Simulation summary

Formula, Space group, System, Functional, Remark, Workfunction [eV], experiment
trigonal La2AgIn3, P3m1, "(11-20) face, 4.9 Å thin film", HSE06 hybrid DFT, -, 3.67, -
tetragonal ScRhPtSn, I-4m2, "(100) face, 6.3 Å thin film", r2SCAN meta-GGA, -, 3.99, -
tetragonal VGa3, I4/mmm, "(100) face, 5.5 Å thin film", r2SCAN meta-GGA, doubtful: the cell may not be fully relaxed, 4.60, -
orthorhombic Zr6NbRh5, Immm, "(001) face, 20.6 Å thin film", DFT (PBEsol), -, 4.11, -
hcp Au, P6_3/mmc, "(11-20) face, 8.6 Å thin film", mBEEF, "doubtful: the k-mesh, or the interpolation on it, may be too coarse", 5.15, "Au (fcc, Fm-3m): work function = 5.26 eV (He I UPS)"
hexagonal Ta, P6_3/mmc, "(0001) face, 13.7 Å thin film", DFT (PBEsol), -, 3.37, Ta (Im-3m): work function = 4.2 eV (approximate value)
orthorhombic HfTi2Sb, Cmcm, "(110) face, 7.6 Å thin film", DFT-LDA, -, 3.89, -
monoclinic Sc4AuSe3, P2/c, "(110) face, 9.8 Å thin film", r2SCAN meta-GGA, -, 3.23, -